1. Mg2Si (Fm-3m): r2SCAN+rVV10 formation energy -0.2 eV per atom; vs expt.: formation enthalpy = -63.59 kJ/mol, or -0.2197 eV/atom (cubic)
2. Co1 Mn2 Pt1 (P4/mmm, No. 123): r2SCAN meta-GGA bulk modulus 175 GPa
3. Al1 O5 Rh1 Zr1 (P6_3mc, No. 186): r2SCAN meta-GGA density 5.90 g/cm³, energy above competing phases 187 meV/atom, cohesive energy 6.16 eV/atom
4. Hf4CrNi3As4 (Pm), (101) surface: r2SCAN meta-GGA surface energy 1.6 J/m²
5. Bi3 Fe1 (Pnma, No. 62): r2SCAN+rVV10 magnetic moment 0.0 μB per atom
6. Hf1 Zn3 (R-3m, No. 166): r2SCAN meta-GGA volume 16 Å³ per atom
7. Co1 O2 Zn1 (R3m, No. 160): r2SCAN+U largest atomic moment 2.46 μB, magnetisation 0.00 T, lead of parallel spins over the best other order -42.3 meV per magnetic atom
8. Ge1 In2 O2 (Immm, No. 71): r2SCAN meta-GGA largest atomic moment 0.19 μB, magnetisation 0.00 T, size of the spin polarisation at Fermi level 0.00 %, lead of parallel spins over the best other order -10 meV per magnetic atom
9. Li1 O5 Sb1 Th3 (P4/nmm, No. 129): r2SCAN meta-GGA shear modulus 73 GPa, Young's modulus 183 GPa
10. Fe1 La2 S4 (Fd-3m, No. 227): r2SCAN+rVV10 volume 27 Å³ per atom
11. La2PdAg2Bi4 (Cmcm): r2SCAN+rVV10 formation energy -0.7 eV per atom
12. ThC (Cmcm): r2SCAN meta-GGA volume 20 Å³ per atom; vs expt.: ThC (Fm-3m): volume = 24.46 Å³/atom (diffraction)